The (001) surface of CoFe in Imma (11.9 Å film) was studied in DFT (PBEsol), where its surface energy per unit area equals 2.62 J/m^2. Within DFT (PBE), a neutral Ga-on-Se antisite (3-fold site) in GaTa4Se8 in F-43m (26-atom cell, from the pure elements) (remark: doubtful: it includes the strain energy of another functional's geometry) is found to have an E_form of 2.68 eV. Within DFT-LDA, a neutral Sb vacancy (site 2 of 2) in Sb4S3Te3 in P-1 (30-atom cell, from the pure elements) is found to have an E_form of 1.53 eV. Within DFT (PBEsol), a (100)-oriented InAlO₃ surface in C2/m (12.6 Å slab) is found to have an average nearest-neighbour interatomic distance of 1.849 Å, a film thickness measured between the outermost atomic centers of 10.46 Å and a minimum interatomic distance of 1.753 Å. Cd_Li in layered lithium cobalt dioxide (on 1 of 7 sublattice sites) was studied in WC, where its computed maximum gap around the Fermi energy equals 0.633 eV and its computed HOMO-LUMO gap equals 0.000 eV. ordered Sn₀.₅Ge₀.₅Sb₂Te₄ in C2/m was studied in GLLB-SC, where its hole effective mass m_h* harmonically averaged over directions equals 0.050 m0. Within HSE06@PBE, a (11-20)-oriented InGaS₃ surface in R3c (6.4 Å slab) is found to have a computed band gap of 2.13 eV. Experimentally, bulk InGaS3 (P61) has a band gap of 2.73 eV (imaging spectroscopic ellipsometry). AgAl in R-3m was studied in PET-MAD-S 1.6 (machine-learned potential), where its mean atomic volume equals 16.5 Å^3/atom.